DFT results

[HSE06 with spin-orbit coupling] ordered Mg0.5Zn0.5As (space group Pca21): calculated bandgap = 1.02 eV
[HSE06] RbCuGaAlS4 (space group C2/c): calculated bandgap = 2.90 eV
[DD-r2SCANH with spin-orbit coupling] O3Rb2Ti (space group C2/m): calculated bandgap = 7.16 eV
[HSE06] Li2H4SeO6 (space group C2/m): calculated bandgap = 4.83 eV
[HSE06] O2Pd (space group P-3m1): calculated bandgap = 2.46 eV
[HSE06] S8Se8TiW7 (space group P3m1): calculated bandgap = 0.00 eV
[DD-r2SCANH with spin-orbit coupling] Ga2SrTe4 (space group I422): calculated bandgap = 0.91 eV [observed: Ga2SrTe4 (I4/mcm): band gap 0.93 eV (powder, 295 K, diffuse reflectance)]
[HSE06] Al2AsBeInSe4 (space group P1): calculated bandgap = 2.93 eV
[DD-r2SCANH with spin-orbit coupling] Ti2Ir2SnTe (space group I-42d): calculated bandgap = 1.25 eV
[HSE06] C4MnNO5 (space group C2/c): calculated bandgap = 3.65 eV
[PBE0] MnTa2O6 (space group P42/mnm): calculated bandgap = 4.02 eV
[r2SCAN] AlOsReSi2 (space group I4mm): calculated bandgap = 0.36 eV
[HSE06] O2SnZn (space group Pnnm): calculated bandgap = 3.25 eV
[GW (G0W0@r2SCAN)] N24P7ReZn16 (space group Pm), start: r²SCAN: calculated bandgap = 1.93 eV
[r2SCAN] Fe2NiO4 (space group Imma): calculated bandgap = 0.57 eV
[HSE06] Zn3W2TeO12 (space group P2/c): calculated bandgap = 4.55 eV
[HSE06] BiAl2SbO6 (space group P4/m): calculated bandgap = 2.73 eV
[HSE06] α-Hg2O7Te2: calculated bandgap = 3.06 eV
[HSE06] CaI3In (space group Pnma): calculated bandgap = 3.64 eV
[r2SCAN] Al3CNb3 (space group Fd-3m): calculated bandgap = 0.00 eV
[HSE06] Cu2GeSe3 (space group Cc): calculated bandgap = 0.60 eV [observed: band gap 0.81 eV (300 K, optical absorption edge)]
[HSE06] Cl2Ra (space group Pnma): calculated bandgap = 6.39 eV
[HSE06] CuZn2BS4 (space group I-42m): calculated bandgap = 3.40 eV
[r2SCAN+rVV10] ordered GeTe0.5Se0.5 (space group P63mc): calculated bandgap = 0.24 eV
[HSE06] B2O7Si2 (space group Cm): calculated bandgap = 7.51 eV
[r2SCAN] Ba2HfKO7Ta (space group P4/mmm): calculated bandgap = 1.37 eV
[r2SCAN] Ba2LiMg4O24P4TlW2 (space group C2): calculated bandgap = 2.86 eV
[r2SCAN] Al4C9Ti12 (space group C2/m): calculated bandgap = 0.00 eV
[HSE06] BaK2O4Ra2 (space group C2/m): calculated bandgap = 2.34 eV
[HSE06] Ga2O5Zn2 (space group Cmcm): calculated bandgap = 2.84 eV
[HSE06] BiCl4I (space group C2/c): calculated bandgap = 3.11 eV
[HSE06] CrF7Sn (space group P21/c): calculated bandgap = 5.18 eV